Computed values

According to HSE06, HfCrCN in P3m1 (remark: not the ground state) has a net spin moment of 0.25 μ_B/atom. At the r²SCAN level, Cr2NbWN4 in P3m1 (+1.6% biaxial strain in the (0001) plane) shows a V/N of 11.4 Å³/atom. According to r²SCAN, MnFe4Al3 in P4/mmm (-1% uniaxial strain along [001]) (remark: doubtful: it relaxed to a cell whose proportions differ from the given one's by over 8%) has a theoretical E_g of 0.00 eV. According to BLYP+D3, HgCdMg4S6 in P1, No. 1 has a theoretical direct band gap of 2.321 eV. According to HSE06, Li3SeH in Pm-3m, No. 221 (+0.5% biaxial strain in the (111) plane) has an a of 3.928 Å, a mass per unit volume of 2.761 g/cc, an average distance from each atom to its closest neighbor of 2.126 Å, a minimum distance from H to its nearest neighbors of 1.964 Å, a largest H–ligand distance in the first coordination shell of 1.964 Å and a strain perpendicular to the (111) plane of -0.220 %. When unstrained Li3SeH (cubic antiperovskite, Pm-3m) is measured, a = 3.974 Å (300 K, powder XRD). At the optPBE-vdW level, C12H12Cl12 in P-1, No. 2 (remark: doubtful) shows an electron effective mass m* of 2.75 m₀. At the SOGGA level, As2Te5 in C2/m, No. 12 shows a theoretical E_g of 0.00 eV. According to PET-OMAD-S (machine-learned potential), Cu5MgS3Te3 in P3m1, No. 156 has a bulk elastic modulus of 67 GPa. According to vdW-DF-C09, orthorhombic calcium zirconium oxide in Pnma, No. 62 (at 4 GPa) has a theoretical E_g of 4.01 eV. At the PBE0 level, Tb2O2Te (terbium oxytelluride) in I4/mmm, No. 139 shows a net spin moment of 2.40 μ_B/atom. According to r²SCAN, MnP-type molybdenum monoarsenide in Pnma, No. 62 has a largest Mo–ligand distance in the first coordination shell of 2.685 Å. According to PBEsol, Mn3C4 in Immm, No. 71 (remark: doubtful) has a largest atomic spin magnetic moment of 2.585 Bohr magnetons. According to PBEsol, Rh8V in I4/mmm, No. 139 has a DOS within ~0.2 eV of E_F of 1.086 states/eV per atom. At the vdW-DF level, TiW2Al6 in C222 shows a DOS within ~0.2 eV of E_F of 0.789 states/eV per atom. According to r²SCAN, Ir2SrO6 in P-31m, No. 162 (+0.75% uniaxial strain along [0001]) has a DOS within ~0.2 eV of E_F of 0.549 states/eV per atom, a spin polarization P close to the Fermi level of 45.85 %, a largest atomic spin magnetic moment of 0.599 Bohr magnetons, an energy relative to the unstrained structure of 0.114 meV/atom and a uniaxial stress (tension positive) of 0.530 GPa. According to BLYP, Sn6Ni3CoY in Cm, No. 8 (-1% biaxial strain in the (001) plane) has a DOS within ~0.4 eV of E_F of 0.596 states/eV per atom. According to SevenNet-l3i5 (machine-learned potential), PbGeAs2O8 in C2/m, No. 12 has a V/N of 14.0 Å³/atom. According to r²SCAN, W2Ca6N6O in R-3, No. 148 has an a of 7.348 Å, a unit cell dimension c of 15.77 Å, a mass per unit volume of 4.785 g/cc, an average distance from each atom to its closest neighbor of 2.112 Å, a minimum distance from W to its nearest neighbors of 1.851 Å and a largest W–ligand distance in the first coordination shell of 1.851 Å. At the r²SCAN level, Ga4Co4Fe4NbTa3 in P-43m, No. 215 (+1.5% biaxial strain in the (111) plane) shows a DOS within ~0.4 eV of E_F of 0.528 states/eV per atom, a spin polarization P close to the Fermi level of 56.79 % and a largest atomic spin magnetic moment of 0.770 Bohr magnetons. At the HSE06 level, KTaO3 (potassium tantalum oxide) in Pm-3m, No. 221 (+2.25% shear strain between [110] and [001]) shows a theoretical direct band gap of 4.072 eV, an energy relative to the unstrained structure of 2.213 meV/atom and a shear stress τ of 2.477 GPa. As measured, unstrained KTaO3 (Pm-3m) has a smallest direct gap of 4.15 eV (295 K, spectroscopic ellipsometry). According to evGW0@r2SCAN, Al3PAs2 in I-4m2, No. 119 (on the lattice of Ga3PAs2) has a theoretical direct band gap of 2.668 eV. According to PET-MAD-S 1.6 (machine-learned potential), W5Ti7 in Cmmm, No. 65 (-3% biaxial strain in the (001) plane) has a V/N of 16.1 Å³/atom. According to PBEsol, Ta2CN in P4/mmm, No. 123 has an E_form of -0.87 eV/atom. According to PET-OMat-S (machine-learned potential), Mg4CdSe2Te3 in R3m (remark: without LO-TO splitting) has a highest Γ-point phonon frequency of 299 cm-1.